{"compound": "rhombohedral MgLaLuSiO₆", "space_group": "R3", "method": "WC", "E_form [eV/atom]": -3.28}
{"compound": "tetragonal Mg₄RhAu", "space_group": "P4/mmm", "method": "DFT-LDA", "E_form [eV/atom]": -0.43}
{"compound": "monoclinic K₂Ag₂ThS₄", "space_group": "C2/m", "system": "-0.8% uniaxial deformation along [100]", "method": "HSE", "lowest optical phonon frequency at Γ (imaginary shown as negative) [1/cm]": 57.84}
{"compound": "trigonal Ta₄Ti₂C₃", "space_group": "P3m1", "method": "r²SCAN-L", "DOS near E_F (about ±0.2 eV) [states/eV per atom]": 0.728}
{"compound": "monoclinic Sn₃Zn₃Te₅Se", "space_group": "Cm", "method": "DFT-LDA", "V/N [Å^3/atom]": 30.1}
{"compound": "rhombohedral LuSbO₃", "space_group": "R3m", "method": "GAM", "remark": "doubtful: it includes the strain energy of another functional's geometry", "E_form [eV/atom]": -2.17}
{"compound": "tetragonal AlPt₅P", "space_group": "P4/mmm", "method": "PET-OMat-S (machine-learned potential)", "lowest optical phonon frequency at Γ (imaginary shown as negative) [1/cm]": 61.71}
{"compound": "tetragonal InB₃As₂Sb₂", "space_group": "P4̄m2", "method": "PET-MAD-S 1.6 (machine-learned potential)", "K_0 [GPa]": 90}
{"compound": "tetragonal Na₂AgAsS₄", "space_group": "I4̄", "method": "rev-vdW-DF2", "calculated electronic band gap [eV]": 1.09}
{"compound": "CaYAsS", "space_group": "R3m", "system": "on the lattice of CaYPS", "method": "r²SCAN", "average distance from each atom to its closest neighbor [Å]": 2.837, "average As-site bond length (6 nearest neighbors) [Å]": 2.852}
{"compound": "tetragonal LaRuIn₅", "space_group": "P4/mmm", "method": "PBEsol+DMFT", "largest paramagnetic-state d-shell local moment at long times [Bohr magnetons]": 0.104, "maximum instantaneous local moment of a d shell [Bohr magnetons]": 1.456, "quasiparticle mass enhancement 1/Z": 1.084}
{"compound": "hexagonal VPtNi", "space_group": "P6̄m2", "method": "optB86b-vdW", "E_form [eV/atom]": -0.36}
{"compound": "monoclinic CsSnH", "space_group": "P2₁/m", "method": "vdW-DF-C09", "elastic Debye temperature θ_D [K]": 125.4}
{"compound": "trigonal titanium dioxide", "space_group": "P3̄m1", "method": "HSE06+D3(BJ)", "V/N [Å^3/atom]": 11.1, "experimental value": "TiO2 (P42/mnm): volume 10.41 Å³/atom (diffraction)"}
{"compound": "rhombohedral ordered In₀.₆Al₀.₄As", "space_group": "R3m", "system": "pressure: 4 GPa", "method": "HSE", "lattice parameter a [Å]": 4.118, "lattice constant c [Å]": 50.61, "crystal density [g cm⁻³]": 5.180, "average distance from each atom to its closest neighbor [Å]": 2.495, "distance from arsenic to the closest atom in its first coordination shell [Å]": 2.410, "d_max from As to its first coordination shell [Å]": 2.600}
{"compound": "rhombohedral CaZrN₂", "space_group": "R3̄m", "system": "under biaxial strain of +1% in the (0001) plane, other dimensions fixed", "method": "GGA-PBEsol", "strain energy per atom [meV atom⁻¹]": 3.627, "average in-plane stress (tensile positive) [GPa]": 4.467}
{"compound": "In2GaAs3", "space_group": "Cmc21", "method": "PET-MAD-S 1.6 (machine-learned potential)", "E_form [eV/atom]": -0.38}
{"compound": "trigonal IrSF", "space_group": "P3m1", "method": "rVV10", "V/N [Å^3/atom]": 15.8}
{"compound": "PtAuGa", "space_group": "P63/mmc", "method": "MACE-MPA-0 (machine-learned potential)", "remark": "without LO-TO splitting", "highest phonon wavenumber at q = 0 (without LO–TO splitting) [1/cm]": 182}
{"compound": "monoclinic SrZrAs₂O₈", "space_group": "C2/m", "system": "pressure: 4 GPa", "method": "HSE", "calculated electronic band gap [eV]": 5.55}
{"compound": "monoclinic KBr₂", "space_group": "C2/m", "method": "HSE", "remark": "without LO-TO splitting", "highest phonon wavenumber at q = 0 (without LO–TO splitting) [1/cm]": 201}
{"compound": "tetragonal TaPd", "space_group": "P4/nmm", "method": "MS-B86bl", "V/N [Å^3/atom]": 16.3}
{"compound": "orthorhombic Sc₂Co₂Al", "space_group": "Immm", "method": "MACE-MPA-0 (machine-learned potential)", "modulus of rigidity (Hill average) [GPa]": 42.57, "Young's modulus (Voigt–Reuss–Hill average) [GPa]": 112.5, "Poisson's ratio (Voigt–Reuss–Hill average)": 0.322, "longitudinal wave speed c_L in a polycrystal [km s⁻¹]": 5.750, "polycrystalline shear wave velocity [km s⁻¹]": 2.947, "elastic Debye temperature θ_D [K]": 390.8}
{"compound": "trigonal NaLiGeF₆", "space_group": "P312", "method": "r²SCAN", "lowest optical phonon frequency at Γ (imaginary shown as negative) [1/cm]": 124.6, "direction-averaged optical dielectric constant": 1.911, "directionally averaged long-wavelength refractive index": 1.383, "refractive index difference n_e − n_o": -0.023}